Formula & Symmetry & Case & Method & Remark & Electron-phonon resistivity at 300 K [μΩ-cm] & lab value \\
\hline
TaNb2MoCo2 & Fmm2 & - & GGA-PBEsol & - & 59.2 & - \\
ScNiZn4 & P-6m2 & - & GGA-PBEsol & - & 35.7 & - \\
CaNi3ZnAl & P2/m & - & r²SCAN & - & 15.0 & - \\
TiWN & P31m & - & r²SCAN & - & 41.6 & - \\
Ta3Ru & Immm & - & GGA-PBEsol & - & 12.1 & - \\
Zr3Au2Ga & P4/mmm & - & GGA-PBEsol & - & 20.9 & - \\
Ta2Nb3CN4 & P3m1 & - & r²SCAN & - & 24.0 & - \\
Sc3GaAl3Ge2 & P-62m & - & GGA-PBEsol & - & 48.3 & - \\
WAl2 & Cmcm & - & GGA-PBEsol & - & 33.8 & - \\
YAuAl2 & Cmcm & - & GGA-PBEsol & - & 21.1 & - \\
NbWGe2Si2 & Cmmm & - & r²SCAN & - & 14.8 & - \\
LaCo2B2 & I4/mmm & -3% biaxial strain in the (001) plane, other dimensions held & r²SCAN & - & 18.6 & unstrained LaCo2B2 (I4/mmm): resistivity = 70 μΩ cm (polycrystal, 300 K, DC four-probe) \\
ZrAl2Ga & P4/mmm & - & GGA-PBEsol & - & 11.8 & - \\
La2CdCuSi2 & P-6m2 & - & GGA-PBEsol & doubtful & 202.0 & - \\
HfTi2Sn & Pmmm & - & r²SCAN & - & 50.7 & - \\
TaPd2Cu & I4/mmm & - & GGA-PBEsol & - & 29.2 & - \\
rock-salt TaC & Fm-3m & -1.6% biaxial strain in the (110) plane & r²SCAN & - & 17.4 & unstrained TaC (fcc, Fm-3m): resistivity = 30 μΩ cm (pyrolytic deposit) \\
Zr2NS & P63/mmc & - & r²SCAN & - & 27.9 & - \\
ScRhCuSi2 & I-4m2 & - & GGA-PBEsol & - & 24.1 & - \\
Ti2Ru3PtAl2 & P4/mmm & - & r²SCAN & - & 19.7 & - \\
V3SnN & Pm-3m & - & GGA-PBEsol & - & 80.7 & - \\
TiIn3 & I4/mmm & - & GGA-PBEsol & - & 16.3 & - \\
TaMo7 & Im-3m & - & r²SCAN & - & 4.8 & - \\
Sc2ZnPd & Fm-3m & - & r²SCAN & - & 23.1 & - \\